crystal	symmetry	case	method	remark	result	experimental value
orthorhombic RuCu$_{3}$Al$_{8}$	C222	Cu-site Zn (Zn$_{Cu}$) (site 2 of 3), 1/9 substitution	SevenNet-l3i5 (machine-learned potential)	-	ΔE$_{sub}$ 0.81 eV	-
orthorhombic Ti$_{2}$NF$_{2}$Br	Pmmm	-	DFT (PBEsol)	-	density of electronic states g(E) within roughly 0.4 eV on either side of the Fermi level 0.388 states/eV per atom; G$_{VRH}$ 65.84 GPa; Young's modulus (Voigt–Reuss–Hill average) 166.4 GPa; Hill-averaged Poisson ratio 0.264	-
fluorite-type SrCl$_{2}$(110)	Fm$\bar{3}$m	d$_{slab}$ = 7.3 Å	SCAN	-	ionisation energy 6.27 eV	-
FeB-type TiSi	Pnma	(001) surface, 7.4 Å film	DFT (PBE)	-	density of electronic states g(E) within roughly 0.2 eV on either side of the Fermi level 1.040 states/eV per atom	-
tetragonal PbS$_{2}$(100)	I4/mcm	d$_{slab}$ = 9.1 Å	DFT (PBE)	-	CBM depth below vacuum 4.43 eV	-
WMoN2	Pnnm	-	DFT (PBEsol)	doubtful: it includes the strain energy of another functional's geometry	formation enthalpy -0.72 eV per atom	-
monoclinic In$_{2}$Ga$_{4}$AsN$_{5}$	Cm	-	PET-OMat-S (machine-learned potential)	-	formation enthalpy -0.15 eV per atom	-
orthorhombic Ba$_{2}$CoO$_{4}$	Pnma	neutral vacancy on the O sublattice (V$_{O}$) (5-fold site), supercell of 28 atoms	LDA+U	not the ground state	net magnetic moment of the simulation cell (spin only) 18 μB; largest local spin magnetic moment μ$_{spin}$ 3.018 μB	-
triclinic ordered Si$_{0.5}$Ge$_{1.5}$N$_{2}$O	P1	-	DFT (PBE)	-	calculated energy band gap 3.31 eV	-
tetragonal BaCdAsF	P4/nmm	Cd-site In (In$_{Cd}$), 1/8 substitution	DFT-LDA	-	ΔE$_{sub}$ 0.79 eV	-
N-phase NaNbO$_{3}$(11$\bar{2}$0)	-	d$_{slab}$ = 11.0 Å	DFT (PBE)	-	ionisation energy 6.46 eV	-
rhombohedral ordered Al$_{1.5}$In$_{0.5}$O$_{3}$	R3	-	DFT-LDA	-	ρ 5.234 g/cm³; average distance from each atom to its closest neighbor 1.885 Å; lattice parameter along the a axis 4.927 Å; cell parameter along the c axis 13.21 Å; average bond length from In to its 6 closest atoms 2.157 Å; average bond length from Al to its 6 closest atoms 1.920 Å	-
epsilon-GaTe	-	2D sheet, N = 2 layers	HSE06@PBE	-	calculated minimum direct band gap 1.818 eV	GaTe (P63/mmc): smallest direct gap 1.45 eV (film, optical transmission)
willemite-II Si$_{3}$N$_{4}$	I$\bar{4}$3d	N-site O (O$_{N}$), 12.5% O-doped	LAK	-	calculated largest energy gap near the Fermi level 4.079 eV; calculated occupied-unoccupied gap 0.000 eV	undoped Si3N4 (amorphous): band gap 5.0 eV (298 K)
monoclinic MgCd$_{4}$ZnS$_{6}$	Pm	-	MACE-MPA-0 (machine-learned potential)	-	Debye temperature from elastic constants 237.3 K	-
cubic Laves phase SrAl$_{2}$	-	-	DFT-LDA	doubtful: the average over energy may be far from the value at the Fermi level itself, and can even change the other way	density of electronic states g(E) within roughly 0.4 eV on either side of the Fermi level 0.563 states/eV per atom	-
triclinic GaB$_{5}$N$_{5}$As	P1	-	HSE06 hybrid DFT	-	calculated energy band gap 0.00 eV	-
hexagonal Y$_{2}$O$_{3}$	P6/mmm	-	DFT (PBEsol)	-	lattice parameter along the a axis 5.889 Å; cell parameter along the c axis 3.024 Å	-
monoclinic Mg$_{3}$Hg$_{3}$Se$_{5}$S	Cm	-	PET-OMat-S (machine-learned potential)	-	mean atomic volume 28.1 A^3/atom	-
monoclinic ordered W$_{0.25}$Mo$_{0.75}$Te$_{2}$	Pm	-	r2SCAN meta-GGA	doubtful: it includes the strain energy of another functional's geometry	formation enthalpy -0.21 eV per atom	-
orthorhombic CoPtSi$_{2}$(010)	Pmc2$_{1}$	d$_{slab}$ = 17.7 Å	MACE-MPA-0 (machine-learned potential)	-	specific surface energy 1.89 J m-2	-
trigonal NbMoN$_{2}$	P$\bar{3}$m1	Mo-site Mn (Mn$_{Mo}$), 1/8 substitution	DFT (PBE)	doubtful: it includes the strain energy of another functional's geometry	ΔE$_{sub}$ -0.96 eV	-
monoclinic Ni$_{3}$Bi$_{4}$(001)	C2/m	d$_{slab}$ = 16.3 Å	DFT (PBEsol)	-	calculated energy band gap 0.00 eV	-
dhcp Al	-	substitutional B dopant (B$_{Al}$) (site 2 of 2), 1/36 substitution	DFT (PBE)	-	lattice parameter along the a axis 2.850 Å; cell parameter along the c axis 9.442 Å; mean distance between the dopant and its 12 nearest neighbours 2.891 Å; volumetric strain based on volume per atom -0.348 %	-
Heusler LiPd$_{2}$Ga	-	neutral vacancy on the Ga sublattice (V$_{Ga}$), supercell of 32 atoms	DFT (PBEsol)	doubtful	density of electronic states g(E) within roughly 0.4 eV on either side of the Fermi level 0.294 states/eV per atom	-
Ga2NAs	R3m	S substituting for As, 1 in 7	r2SCAN meta-GGA	-	density of electronic states g(E) within roughly 0.4 eV on either side of the Fermi level 0.078 states/eV per atom	-
monoclinic PdPtSe$_{4}$	P2$_{1}$/c	-	r2SCAN meta-GGA	-	density of electronic states g(E) within roughly 0.4 eV on either side of the Fermi level 0.576 states/eV per atom	-
cubic SrLi$_{3}$	Fm$\bar{3}$m	-	DFT (PBE)	-	density of electronic states g(E) within roughly 0.4 eV on either side of the Fermi level 0.753 states/eV per atom; product of resistivity and electron mean free path, averaged over directions 12.99 10⁻¹⁶ Ω m²	-
tetragonal ordered Sn$_{0.5}$Si$_{0.5}$O$_{2}$	I4$_{1}$md	-	DFT (PBEsol)	-	lattice parameter along the a axis 6.381 Å; cell parameter along the c axis 5.917 Å; ρ 5.812 g/cm³; average distance from each atom to its closest neighbor 1.813 Å; average bond length from Sn to its 6 closest atoms 2.034 Å	-
orthorhombic Pb$_{2}$Si$_{2}$Ge$_{3}$C	Fmm2	-	vdW-DF-cx	-	calculated energy band gap 0.00 eV	-
hexagonal TaW$_{2}$Mo$_{2}$N$_{5}$	P$\bar{6}$m2	N-site C (C$_{N}$) (next to 6 W), 5% C-doped	r2SCAN meta-GGA	-	density of electronic states g(E) within roughly 0.4 eV on either side of the Fermi level 0.464 states/eV per atom	-
orthorhombic In$_{2}$AlNAs$_{2}$	Imm2	neutral H at an interstitial site (H$_{i}$), supercell of 30 atoms	r2SCAN meta-GGA	-	density of electronic states g(E) within roughly 0.4 eV on either side of the Fermi level 0.134 states/eV per atom	-